First-principles data

formula & space group & system & method & remark & result & measured \\
\hline
CaMgAl$_{2}$ & Fm-3m, #225 & - & PBEsol & - & volume 21.2 Å³/atom & - \\
ordered Mg$_{0.25}$Hg$_{0.25}$Zn$_{0.5}$Se & P3m1, #156 & - & HSE06 & - & theoretical smallest direct gap 1.331 eV & - \\
LiBSiS$_{4}$ & I-4, #82 & - & PBEsol & - & elastic constant C13 42.25 GPa; elastic constant C33 66.55 GPa; elastic constant C44 37.38 GPa; Poisson's ratio (Hill average) 0.280; longitudinal speed of sound in a polycrystal 5.961 km/s; transverse speed of sound in a polycrystal 3.296 km/s & - \\
La$_{2}$HfO$_{5}$ & C2/c, #15 & - & PBEsol & - & theoretical smallest direct gap 3.266 eV & - \\
LuTi$_{2}$Ga$_{4}$ & I4/mmm, #139 & +3.6% uniaxial strain along [001], other dimensions held & HSE06 & without LO-TO splitting & highest zone-center phonon 272 cm-1 & - \\
ordered Fe$_{2}$Al$_{0.5}$Ga$_{0.5}$B$_{2}$ & C2/m, #12 & - & WC & - & magnetic moment 0.52 μB/atom & - \\
Ba$_{2}$ZnF$_{6}$ & P-3m1, #164 & -1.5% uniaxial strain along [0001] & HSE06 & - & theoretical band gap 8.34 eV & - \\
HfCuGa & P-6m2, #187 & - & PBEsol & - & bulk modulus 141 GPa & - \\
NbAu$_{2}$ & P6/mmm, #191 & at 12 GPa & HSE06 & - & volume 16.2 Å³/atom & NbAu2 (P6/mmm) at ambient pressure: volume 16.89 Å³/atom (diffraction) \\
WAl & Fd-3m, #227 & - & PBEsol & without LO-TO splitting & highest zone-center phonon 353 cm-1 & - \\
ordered W$_{0.5}$Mo$_{0.5}$SiC$_{2}$ & P3m1, #156 & - & r²SCAN-L & - & volume 11.5 Å³/atom & - \\
NaCO3 & R-3c & - & HISS & - & volume 12.8 Å³/atom & - \\
CsAgSiC & Ama2, #40 & - & r²SCAN & - & highest zone-centre vibration of the computed cell 1224 cm⁻¹ & - \\
ordered Zr$_{0.5}$Ti$_{0.5}$RuN$_{2}$ & Pmmm, #47 & - & HSE06 & - & magnetic moment 0.07 μB/atom & - \\
In$_{3}$SbTe$_{2}$ & Immm, #71 & - & r²SCAN & - & lowest optical phonon at the zone centre (negative if imaginary) 49.27 cm⁻¹ & - \\
RbK2LaCl6 & R3 & - & MACE-MPA-0 (machine-learned potential) & without LO-TO splitting & highest zone-center phonon 229 cm-1 & - \\